Simulation summary

We ran r²SCAN+rVV10 on Pb4SnTe5 (R-3m) and found that its formation energy per atom is -0.45 eV/atom.
We ran TPSS on InKS$_2$ (I$\bar{4}$m2) and found that its calculated band-gap energy is 1.64 eV.
When AlLuS$_6$Y$_2$ (R3) is calculated with r²SCAN+SOC, the formation energy per atom is -2.06 eV/atom.
We ran BEEF-vdW on BaSiZn$_3$ (R3m) and found that its mean atomic volume is 24.2 Å³ per atom.
When CaF$_6$Sn (P312) (at 8 GPa) is calculated with r2SCAN meta-GGA (remark: without LO-TO splitting), the highest Γ-point phonon frequency is 631 cm-1.
When MgMn$_3$Se$_3$Te (P3m1) is calculated with HSE06 hybrid DFT (remark: not the ground state), the magnetic moment per atom is 1.88 μB/atom.
When Ba$_2$PbSe$_4$Sr (P2/m) is calculated with r2SCAN meta-GGA, the static k value is 23.4.
When Mo$_3$S$_8$W (P$\bar{6}$m2) (+2.25% shear strain between [1-100] and [0001]) is calculated with HSE06+D3(BJ) (remark: without LO-TO splitting), the highest Γ-point phonon frequency is 506 cm-1.
We ran DFT (PBEsol) on As$_3$HfY$_2$ (P$\bar{3}$m1) (remark: without LO-TO splitting) and found that its highest Γ-point phonon frequency is 223 cm-1.
When Mg6PbO8 (Fm-3m) is calculated with TASK (remark: doubtful), the orientationally averaged effective hole mass (harmonic average) is 1.598 m_e.
When Li$_2$N$_2$Ti (P$\bar{3}$m1) (-1.2% uniaxial strain along [1-100]) is calculated with HSE06 hybrid DFT, the calculated band-gap energy is 1.82 eV.
We ran DFT-LDA on FeAsF6 (R-3) (remark: not the ground state) and found that its largest local magnetic moment (spin contribution) is 4.067 μ_B.
We ran DFT (PBEsol) on HfN$_2$Ti$_3$Zr$_4$ (Fmmm) and found that its formation energy per atom is -0.78 eV/atom.
When dizirconium silicide (I4/mcm) is calculated with DFT (PBEsol), the electronic DOS in a window of about ±0.2 eV centered on the Fermi energy is 0.512 states/eV per atom.
When orthorhombic SrCaY₄Ag₄Au₂ (Imm2) is calculated with MACE-MPA-0 (machine-learned potential), the mean atomic volume is 25.1 Å³ per atom.
When Nb4SiC2P (P-6m2) is calculated with r2SCAN meta-GGA, the formation energy per atom is -0.78 eV/atom.
When TaTiW$_2$ (Imm2) is calculated with EAM (force field) (remark: without LO-TO splitting), the highest Γ-point phonon frequency is 280 cm-1.
When Mo2B (P-31m) is calculated with PET-MAD-S 1.6 (machine-learned potential), the incompressibility is 251 GPa. As measured, Mo2B (I4/mcm) has a bulk modulus of 310 GPa (powder, XRD in a diamond anvil cell to 40 GPa).
When Br$_2$Cl$_4$InLiNa$_2$ (P1) (-1.6% uniaxial strain along [100]) is calculated with DFT (PBEsol), the E$_{strain}$ is 0.624 meV atom⁻¹ and the applied uniaxial stress (σ > 0 for tension) is -0.471 GPa.
When GeSi7 (P3m1) (-1.5% biaxial strain in the (10-10) plane) is calculated with OFR2, the mean atomic volume is 19.8 Å³ per atom.
When Ca$_2$Ni$_2$V (C2/m) is calculated with HSE06 hybrid DFT, the formation energy per atom is -0.02 eV/atom.
When In$_2$O$_6$TiZn (R3) (-4.5% uniaxial strain along [0001]) is calculated with r2SCAN meta-GGA, the lattice constant a is 5.361 Å, the c lattice constant is 13.56 Å, the density is 6.478 g/cm³, the average nearest-neighbor distance is 1.974 Å, the minimum distance from Zn to its nearest neighbors is 1.989 Å and the longest Zn–neighbour distance in the first coordination sphere is 1.989 Å.
When tin(IV) oxide (Pbca) is calculated with DFT (PBEsol), the lowest optical phonon frequency at Γ (imaginary shown as negative) is 85.37 cm-1.
When GaN$_5$Sc$_3$Y (R3m) is calculated with DFT (PBEsol) (remark: without LO-TO splitting), the highest Γ-point phonon frequency is 636 cm-1.